Calculated properties

| crystal | space group | measured | functional | calculated energy band gap [eV] |
|---|---|---|---|---|
| cubic Co7 F16 Sr1 | Fm-3m, No. 225 | - | HSE | 5.30 |
| monoclinic Ca1 Mg1 Mo2 O8 | C2/m, No. 12 | - | HSE | 5.84 |
| CaSi4O9 | C2 | - | HSE | 6.80 |
| HfTa2C3 | P4/nmm | - | r²SCAN | 0.00 |
| tetragonal Cs2 Cu1 Ga1 P2 | P4<sub>2</sub>/m, No. 84 | - | DD-r²SCANH with spin-orbit coupling | 1.99 |
| famatinite-type InGa<sub>3</sub>N<sub>4</sub> | - | InGa3N4 (alloy, P63mc): band gap = 2.55 eV (film, 105 nm, 295 K, optical transmission) | r²SCAN | 1.35 |
| monoclinic Mg1 O6 Si1 Y2 | P2<sub>1</sub>/c, No. 14 | - | HSE | 7.39 |
| Cs2BaSiO4 | C2/m | - | r²SCAN | 4.14 |